DFT results

At the HSE06 level, the (010) surface of NaMn3O6 (space group C2/m) (8.4 Å film) shows a max. atomic spin moment ms of 3.360 Bohr magnetons. According to r2SCAN, ScVP2O8 (space group C2/m, monoclinic) has a max. atomic spin moment ms of 1.627 Bohr magnetons. According to r2SCAN+rVV10, BaMnP2S8 (space group P-3, trigonal) has a max. atomic spin moment ms of 3.119 Bohr magnetons. According to HSE06, GdSeO3Cl (010) (space group Pnma, orthorhombic) (7.0 Å thick) has a max. atomic spin moment ms of 6.920 Bohr magnetons. At the r2SCAN level, the (100) surface of Na3CoO2 (space group P42/mnm) (9.3 Å film) shows a max. atomic spin moment ms of 1.741 Bohr magnetons. According to HSE06, Nb_Y in YScO3 (space group Pnma, orthorhombic) (25% Nb doping) (remark: doubtful: two programs disagree under PBEsol) has a max. atomic spin moment ms of 1.181 Bohr magnetons. At the r2SCAN+rVV10 level, Ga_Pb in PbZrO3 (space group Imma, orthorhombic) (on 1 of 8 sublattice sites) (remark: doubtful: differences from other cells or methods may come from unequal k-meshes, smearings or other settings) shows a max. atomic spin moment ms of 0.168 Bohr magnetons. At the HSE06 level, La2CoNiO6 (11-20) (space group R-3, rhombohedral) (5.4 Å thick) shows a max. atomic spin moment ms of 1.767 Bohr magnetons. According to r2SCAN, Ni_Cu (4-fold site) in Cu5ZnO8 (space group I-4m2, tetragonal) (on 1 of 10 sublattice sites) has a max. atomic spin moment ms of 1.960 Bohr magnetons. At the HSE06 level, CmCl3 (0001) (space group P6_3/m, hexagonal) (8.2 Å thick) shows a max. atomic spin moment ms of 6.779 Bohr magnetons. At the r2SCAN level, neutral H_i in KAcCl4 (space group P4/mmm, tetragonal) (24-atom supercell) (remark: doubtful) shows a max. atomic spin moment ms of 0.884 Bohr magnetons. At the LDA level, MnPdO4 (space group P2_1/c, monoclinic) shows a max. atomic spin moment ms of 2.244 Bohr magnetons. According to HISS, a (10-10) film of KCoCl3 (about 12 Å thick (on the ordered crystal's own axes), with Na for the outermost K) has a max. atomic spin moment ms of 2.698 Bohr magnetons. At the HSE06 level, Ca2FeN2 (001) (space group C2/m, monoclinic) (16.9 Å thick) (remark: not the ground state) shows a max. atomic spin moment ms of 2.693 Bohr magnetons. At the r2SCAN level, Fe4ZnGa (110) (space group C2/m, monoclinic) (10.5 Å thick) (remark: doubtful: the result may have an error that comes from the set-up or the analysis) shows a max. atomic spin moment ms of 2.959 Bohr magnetons. At the PBEsol+SOC level, CoSb2O6 (space group P-31m) (remark: not the ground state) shows a max. atomic spin moment ms of 2.623 Bohr magnetons and a maximum absolute m_orb over all atomic sites of 0.167 Bohr magnetons. When CoSb2O6 (P42/mnm) is measured, the ordered moment is 3.3 μB (powder, for Co, neutron diffraction).